Computed values

- W3Ni2 (P4/mmm): PBE (remark: doubtful) heat of formation 0.11 eV per atom
- zinc-blende ZnS: Stillinger-Weber (force field) G_VRH 21.80 GPa, polycrystalline Young's modulus (Hill) 59.89 GPa, c11 104.4 GPa, c12 66.03 GPa, c44 23.76 GPa, polycrystalline Poisson's ratio ν (Hill average) 0.373; vs experimental value: shear modulus 31.2 GPa (β), Young's modulus 74 GPa (polycrystal, standard CVD), C11 104.6 GPa (single crystal, 300 K), C12 65 GPa (sphalerite, single crystal, 298 K), C44 44.8 GPa (zincblende), Poisson's ratio 0.29 (sphalerite, CVD material)
- Ge9Si (R3m), -1% uniaxial strain along [11-20]: LDA (remark: doubtful: the gap is so narrow that the bands may be crossed or inverted) computed energy gap 0.13 eV
- trigonal MgSiN2 (No. 156), +1.5% biaxial strain in the (0001) plane: GW (G₀W₀@PBE) computed minimum direct band gap 2.562 eV; vs experimental value: MgSiN2 (Pna21): smallest direct gap 6.35 eV (film, optical transmittance)
- orthorhombic Sc2LuN3 (No. 71): PBE softest optical mode frequency at q = 0 (negative if unstable) 162.0 cm⁻¹
- BaPbSn2O6 (Amm2), -4.5% biaxial strain in the (100) plane: PET-OMat-S (machine-learned potential) energy difference ΔE with respect to the unstrained lattice 54.79 meV per atom, mean biaxial stress (tension positive) -14.87 GPa
- Sn2GeS5Se, sheet: PBE (remark: doubtful) effective mass of electrons 0.35 mₑ
- tetragonal ScGaInSb3 (No. 107): rev-vdW-DF2 computed energy gap 0.00 eV